Calculated properties

- Co7 Ni1 Si16 in Fm$\bar{3}$m, sulfur interstitial defect (S$_{i}$): DFT-r2SCAN (remark: with one Co atom pushed out of its site, with the framework broken) binding energy of a single interstitial S atom -2.04 eV
- Ba1 Nb1 O6 Pr1 Sr1 in P$\bar{1}$: HSEsol (remark: 4f moments left out) magnetic moment 0.00 μB/atom
- Cd2 Hg1 S2 Se1 in Cmc2$_1$: a fit to the RPA's screening (on r2SCAN's bands) screening parameter μ 1.20 Å⁻¹
- ordered Hf$_{0.5}$Zr$_{0.5}$RuH$_3$ in Fm$\bar{3}$m: DFT-r2SCAN formation energy from the elements -0.19 eV per atom
- (010)-oriented O7 Pb1 Ti3 surface in P2$_1$/m: r2SCAN+rVV10 surface energy 0.97 J/m^2
- (10$\bar{1}$0)-oriented MAX-phase Ti$_2$GeC surface: RPBE non-dissociative H$_2$O adsorption energy with the RPBE functional -0.47 eV
- Cd2 Se3 Zn1 in Imm2: DD-r2SCANH with spin-orbit coupling theoretical E$_{gap}$ 1.95 eV [experiment: Cd2 Se3 Zn1 (alloy, P63mc): band gap 1.99 eV (295 K, photoluminescence)]
- (011)-oriented Ge1 Ni1 Sb1 surface in P2$_1$/c, nonmagnetic calculation: r2SCAN+rVV10 surface energy 1.08 J/m^2